Simulation summary

LDA gives AuMgBi [P3m1] a density of states within about 0.2 eV of the Fermi energy of 0.389 states/eV per atom and a ⟨vF⟩ of 8.321 10⁵ m/s.
HSE06 predicts that full-Heusler Co2FeSi (+2.25% biaxial strain in the (001) plane, other dimensions held) has a density of states within about 0.2 eV of the Fermi energy of 0.118 states/eV per atom, a spin polarization P close to the Fermi level of 100 %, a maximum spin magnetic moment on a single atom of 3.329 μB, a strain-induced change in total energy of 16.44 meV atom⁻¹ and an average in-plane normal stress (+ tensile, − compressive) of 9.910 GPa. In the lab, unstrained Co2FeSi (L2_1 full Heusler, Fm-3m) shows an ordered moment of 2.6 μB (for Fe, 300 K, XMCD at L2).
LDA+SOC gives W3Al5 [Pmmm] (on the lattice of Nb3Al5) a density of states within about 0.2 eV of the Fermi energy of 0.753 states/eV per atom.
r2SCAN+rVV10 gives Sc2PdCu [P4/mmm] (on the lattice of Sc2PdAg) a density of states within about 0.2 eV of the Fermi energy of 0.748 states/eV per atom and a ⟨vF⟩ of 4.976 10⁵ m/s.